We ran r²SCAN+D3(BJ)-ATM on NbSn2Se2S4 (C2/m) (+0.75% biaxial strain in the (001) plane) and found that its calculated band gap is 0.00 eV.
When C6H8O5 (P2/c) (at 3 GPa) is calculated with rVV10, the volume is 7.4 Å³ per atom. When C6H8O5 (P2/c) at ambient pressure is measured, the volume is 8.54 Å³/atom (203 K, diffraction).
We ran PBEsol on trigonal NaAgBaFeV₂O₈ (P3m1) (-1% isotropic strain within the (0001) plane) and found that its energy relative to the unstrained structure is 1.835 meV atom⁻¹ and its mean in-plane stress σ_∥ (positive = tensile) is -2.112 GPa.
We ran r2SCAN on monoclinic MgHg₃S₄ (C2/m) and found that its m_h* (harmonic average over directions) is 0.461 m0.
We ran r2SCAN on orthorhombic NaCuSe (Cmme) (+2% isotropic strain within the (001) plane) (remark: doubtful: it relaxed to a cell whose proportions differ from the given one's by over 8%) and found that its calculated min. direct gap is 2.393 eV.
We ran LDA on trigonal Ca₂YSe₃ (P3̄m1) and found that its average DOS within approximately ±0.2 eV of the Fermi level is 0.249 states/eV per atom.
We ran OFR2 on tetragonal Co₂PtNi (P4/mmm) (-2.4% isotropic strain within the (001) plane) and found that its average DOS within approximately ±0.2 eV of the Fermi level is 0.816 states/eV per atom, its mean Fermi speed is 3.885 10⁵ m/s, its electron spin polarization in an energy window around E_F is -55.84 % and its highest spin magnetic moment among all atomic sites is 1.813 μ_B.
When triclinic ScZr₂NbC₄ (P1̄) is calculated with HSE06 (remark: doubtful: it includes the strain energy of another functional's geometry), the total energy with respect to the P2/m-ordered phase is -5.448 meV atom⁻¹.
We ran r²SCAN+rVV10 on trigonal WVSSe₃ (P3m1) and found that its volume is 19.7 Å³ per atom.
We ran PBEsol on orthorhombic Mo₂NiPt (Pmm2) (pressure: 2 GPa) and found that its average DOS within approximately ±0.2 eV of the Fermi level is 0.795 states/eV per atom and its mean Fermi speed is 3.363 10⁵ m/s.
When tetragonal Cd₂Zn₃Se₅ (I4̄m2) is calculated with HSE06, the calculated band gap is 1.85 eV.
When orthorhombic Ta₂W₃Ge (Cmmm) is calculated with PBEsol, the average DOS within approximately ±0.2 eV of the Fermi level is 0.529 states/eV per atom.
When triclinic Al₂SSeTe (P1) (ordered P1 structure with 62% unlike-atom pairs) is calculated with LDA (remark: doubtful: it includes the strain energy of another functional's geometry), the E_f is -0.75 eV per atom.
When pyrite-type PbO2 (Pa-3) (+2% uniaxial strain along [111]) is calculated with SevenNet-0 (machine-learned potential), the energy relative to the unstrained structure is 2.281 meV atom⁻¹ and the axial stress under uniaxial loading (tensile positive) is 2.667 GPa.
When orthorhombic MnFe₃Al₂ (Cmmm) (pressure: 4 GPa) is calculated with vdW-DF2, the magnetization M is 0.24 μB/atom.
When cubic Ba₃TiO₅ (P4̄3m) is calculated with PBEsol (remark: without LO-TO splitting), the highest phonon wavenumber at q = 0 (without LO–TO splitting) is 751 1/cm.
We ran HSE06 on tetragonal CuV₄AlTe₈ (P4̄2m) and found that its highest spin magnetic moment among all atomic sites is 2.135 μ_B.
When orthorhombic carbon bisulfide (CS₂) (Pbcn) is calculated with HSE06+D3, the lattice parameter along the a axis is 6.088 Å, the b-axis length is 8.014 Å, the unit cell dimension c is 7.460 Å, the density ρ is 1.389 g cm⁻³, the ⟨d_NN⟩ is 1.542 Å and the minimum first-shell coordination distance d_min of C is 1.542 Å. In the lab, CS2 (Cmce) shows a density of 1.554 g/cm³.
When tetragonal Ir₃Co₄Rh (P4mm) (pressure: 1.5 GPa) is calculated with SevenNet-0 (machine-learned potential), the volume is 12.5 Å³ per atom.
We ran PBEsol0 on sinoite (disilicon dinitride oxide) ([100]–[010] shear strain: +2.4%) and found that its calculated band gap is 7.24 eV.
When monoclinic AgCdGaTe₃ (Cc) is calculated with HSE06, the calculated band gap is 0.83 eV.
When Nb5Co (Cmmm) is calculated with PET-OMat-S (machine-learned potential), the bulk modulus K is 178 GPa.
When rhombohedral Ca₃FeRuO₈ (R3m) is calculated with PBEsol, the volume is 12.7 Å³ per atom.
When monoclinic lanthanum pyrosilicate (La₂Si₂O₇) (P2₁) is calculated with r2SCAN, the density ρ is 5.848 g cm⁻³, the ⟨d_NN⟩ is 1.841 Å, the lattice parameter along the a axis is 7.243 Å, the b-axis length is 5.657 Å, the unit cell dimension c is 12.49 Å and the lattice parameter β (conventional cell) is 98.33 deg. When La2Si2O7 (type G (pseudo-orthorhombic, P21/n), P21/c) is measured, the density is 4.61 g/cm³ (powder, 293 K, pycnometer).
We ran r2SCAN on monoclinic Y₂FeC₂ (C2/m) (+1.5% isotropic strain within the (001) plane) and found that its magnetization M is 0.20 μB/atom.
We ran r2SCAN on trigonal AuPd₂CuSn₂ (P3m1) (ε_[11̄00] = -0.5%, uniaxial) and found that its lattice parameter along the a axis is 4.527 Å, its unit cell dimension c is 5.750 Å, its density ρ is 11.52 g cm⁻³, its ⟨d_NN⟩ is 2.686 Å, its maximum distance from Cu to its first-shell neighbors is 3.554 Å and its mean ε_trans is 0.489 %.
We ran SevenNet-l3i5 (machine-learned potential) on tetragonal Sr₄PbS₅ (I4/mmm) (remark: without LO-TO splitting) and found that its highest phonon wavenumber at q = 0 (without LO–TO splitting) is 241 1/cm.
We ran HSE06 on tetragonal CoGaAl (P4₂/mmc) (remark: doubtful: it includes the strain energy of another functional's geometry) and found that its E_f is -0.22 eV per atom.
When tetragonal InBiNb₂O₈ (I4̄) is calculated with CHGNet 0.3.0+D3(BJ) (machine-learned potential), the elastic stiffness c44 is 4.39 GPa and the VRH Poisson's ratio is 0.433.
When cubic Pb₃ZnS₄ (P4̄3m) is calculated with LMBJ, the average electron effective mass is 0.42 m0.
We ran LAK on Sr2FeCrSe6 (Fm-3m) (at 2 GPa) and found that its magnetization M is 0.75 μB/atom.
We ran BLYP on monoclinic TiPd₂Ag₄ (C2/m) (ε_[010] = -1%, uniaxial) and found that its average DOS within approximately ±0.2 eV of the Fermi level is 0.459 states/eV per atom.